Simulation summary

Crystal, Symmetry, System, Functional, Remark, Result, experiment
ordered AlSb0.75As0.25, "R-3m, rhombohedral", pressure: 3 GPa, r²SCAN, -, volume change -3.825 %, -
ordered GaTe0.5S0.5, "P6_3mc, hexagonal", -, MACE-MPA-0+D3(BJ) (machine-learned potential), -, E_f -0.47 eV/atom, -
PtNi3, "R-3m, rhombohedral", [1-100]–[0001] shear strain: +4.5%, LDA, -, magnetization M 0.55 Bohr magnetons per atom, unstrained Ni0.75Pt0.25 (alloy): saturation moment per atom 0.44 μB
CdGa4Sb4Te, "R3m, rhombohedral", -, M06-SX, -, theoretical direct band gap 0.787 eV, "CdGa4Sb4Te (alloy, F-43m): band gap 0.8 eV (300 K, handbook value)"
MgIn2Se4, I-42m, -, rev-vdW-DF2, -, theoretical band gap E_g 1.00 eV, -
Ag4S3O3, P1, +2% biaxial strain in the (100) plane, r²SCAN, without LO-TO splitting, ω_max(Γ) 515 cm^-1, -
In4PAsSb2, R3m, at 0.5 GPa, MACE-MPA-0+D3(BJ) (machine-learned potential), -, wavenumber of the lowest-lying optical phonon at the Brillouin zone centre (negative if imaginary) 26.36 cm^-1, -
CdSn3S4, "P4/mmm, tetragonal", -, TM, doubtful: it includes the strain energy of another functional's geometry, E_f -0.50 eV/atom, -
TiSe2, "Pbcn, orthorhombic", -, MGGAC, -, theoretical band gap E_g 0.46 eV, "TiSe2 (1T, normal state (1x1x1), P-3m1): band gap 0.08 eV (300 K, ARPES)"
LiBiF6, "P312, trigonal", -, PET-MAD-S 1.6 (machine-learned potential), -, elastic stiffness constant C44 19.20 GPa; Voigt-Reuss-Hill Poisson ratio ν_VRH 0.178; polycrystalline P-wave velocity 3.222 km s⁻¹; v_t (polycrystal) 2.016 km s⁻¹; θ_D from elastic constants 281.4 K, -
GaAuBi2, R3m, -, PBEsol, -, DOS within ~0.2 eV of E_F 0.538 states/eV per atom; mean Fermi velocity ⟨v_F⟩ 5.966 10⁵ m/s; shear modulus (VRH average) 3.11 GPa; polycrystalline Young's modulus (Hill) 9.12 GPa; elastic stiffness constant C11 47.96 GPa; elastic stiffness constant C12 41.41 GPa, -
Al3NbO7, "Cmcm, orthorhombic", -, r2SCAN+D3(BJ)-ATM, -, theoretical band gap E_g 1.59 eV, -
FeIrSi8, "Cmmm, orthorhombic", -, LDA, -, theoretical band gap E_g 0.00 eV, -
RbYIn2Cl6, "R3, rhombohedral", -, HISS, -, theoretical direct band gap 4.820 eV, -
Zr6PdIn, Pm-3, -, PET-MAD-S 1.6 (machine-learned potential), -, shear modulus (VRH average) 43.62 GPa; polycrystalline Young's modulus (Hill) 114.2 GPa; elastic stiffness constant C11 170.5 GPa; elastic stiffness constant C12 63.64 GPa; elastic stiffness constant C44 38.08 GPa; Voigt-Reuss-Hill Poisson ratio ν_VRH 0.308, -
CrMo2Fe6Si3, Immm, -, SevenNet-0 (machine-learned potential), doubtful: it relaxed to a cell whose proportions differ from the given one's by over 8%, mean atomic volume 11.5 Å³ per atom, -